[r2SCAN meta-GGA] Hf₂SnSiO₈ [I4̄m2], (001) plane strained biaxially by +2%: unit-cell edge length a = 6.812 Å, unit-cell parameter c = 6.299 Å, mass density = 7.178 g/cm³, mean nearest-neighbour distance = 1.845 Å, minimum first-shell distance around Sn = 1.922 Å, distance from tin to the furthest atom in its first coordination sphere = 1.922 Å
[DFT (PBEsol)] ordered Zr₀.₅Ti₀.₅O₂ [I4̄m2]: unit-cell edge length a = 3.887 Å, unit-cell parameter c = 10.14 Å, mass density = 4.400 g/cm³, mean nearest-neighbour distance = 1.980 Å; vs experiment: Zr0.5Ti0.5O2 (orthorhombic, Pbcn): density = 5.15 g/cm³ (theoretical density from unit cell)
[DFT (PBE)] Dy₁₂Co₂In₃ [I4/mmm]: unit-cell edge length a = 9.599 Å, unit-cell parameter c = 10.06 Å
[DFT (PBE)] PbFCl [P6₃/mmc], uniaxial [0001] strain of -0.5%: unit-cell edge length a = 4.261 Å, unit-cell parameter c = 8.346 Å, mass density = 6.622 g/cm³, mean nearest-neighbour distance = 2.715 Å, minimum first-shell distance around Pb = 2.460 Å, distance from lead to the furthest atom in its first coordination sphere = 2.460 Å; vs experiment: unstrained PbFCl (matlockite, P4/nmm): density = 7.12 g/cm³ (specific gravity)
[PBE+U] Rb₄VSbO₅ [Cm]: unit-cell edge length a = 10.47 Å, lattice parameter b = 6.731 Å, unit-cell parameter c = 8.078 Å, angle between the a and c axes of the conventional cell = 99.40 degrees
[PBE+U] Eu₅Au₂In₄ [Pbam]: unit-cell edge length a = 8.656 Å, lattice parameter b = 19.12 Å, unit-cell parameter c = 3.991 Å
[DFT (PBE)] MnCo₄In [P6₃mc]: unit-cell edge length a = 4.799 Å, unit-cell parameter c = 7.806 Å
[DFT (PBEsol)] HfZrTi₂O₈ [C222]: unit-cell edge length a = 5.491 Å, lattice parameter b = 10.08 Å, unit-cell parameter c = 5.492 Å, mass density = 5.389 g/cm³, mean nearest-neighbour distance = 1.979 Å, minimum first-shell distance around Zr = 2.027 Å
[DFT (PBEsol)] ScAl₃O₆ [R3]: unit-cell edge length a = 4.918 Å, unit-cell parameter c = 13.22 Å, mass density = 3.992 g/cm³, mean nearest-neighbour distance = 1.887 Å, minimum first-shell distance around Al = 1.861 Å, distance from aluminum to the furthest atom in its first coordination sphere = 1.997 Å
[DFT (PBEsol)] HfZr₂CN₂ [Imm2]: unit-cell edge length a = 3.235 Å, lattice parameter b = 4.567 Å, unit-cell parameter c = 9.717 Å, mass density = 9.277 g/cm³, mean nearest-neighbour distance = 2.274 Å, minimum first-shell distance around Hf = 2.257 Å
[DFT (PBEsol)] orthorhombic InS, (001) plane strained biaxially by -1.5%: unit-cell edge length a = 4.292 Å, lattice parameter b = 10.54 Å, unit-cell parameter c = 3.986 Å, mass density = 5.410 g/cm³, mean nearest-neighbour distance = 2.498 Å, minimum first-shell distance around In = 2.498 Å; vs experiment: InS (orthorhombic, Pnnm): a = 4.451, b = 10.65, c = 3.946 Å (single crystal, 275 K, single-crystal X-ray diffraction, on the paper's own axes); unstrained InS (Pnnm): density = 5.18 g/cm³
[PBE+U] Ba₂MnAs₂O₉ [P2₁/m]: unit-cell edge length a = 8.728 Å, lattice parameter b = 5.848 Å, unit-cell parameter c = 9.539 Å, angle between the a and c axes of the conventional cell = 116.3 degrees
[DFT (PBEsol)] Pt10PbSnSi2 [Pmmm]: unit-cell edge length a = 3.969 Å, lattice parameter b = 7.083 Å, unit-cell parameter c = 7.953 Å, mass density = 17.33 g/cm³, mean nearest-neighbour distance = 2.541 Å, minimum first-shell distance around Pb = 2.871 Å
[DFT (PBE)] AuCo₄GaS₈ [F4̄3m], under 2 GPa: unit-cell edge length a = 9.637 Å, mass density = 5.632 g/cm³, mean nearest-neighbour distance = 2.261 Å, minimum first-shell distance around Au = 2.401 Å, distance from gold to the furthest atom in its first coordination sphere = 2.401 Å, ΔV/V0 = -1.746 %
[PBE+U] Sr₄Mn₃F₁₄ [P6̄2m]: unit-cell edge length a = 6.836 Å, unit-cell parameter c = 7.536 Å
[r2SCAN meta-GGA] Ag₃Zn₃Ge₂ [Pmm2], (001) plane strained biaxially by +1.6%: unit-cell edge length a = 4.676 Å, lattice parameter b = 5.882 Å, unit-cell parameter c = 4.855 Å, mass density = 8.269 g/cm³, mean nearest-neighbour distance = 2.771 Å, minimum first-shell distance around Zn = 2.752 Å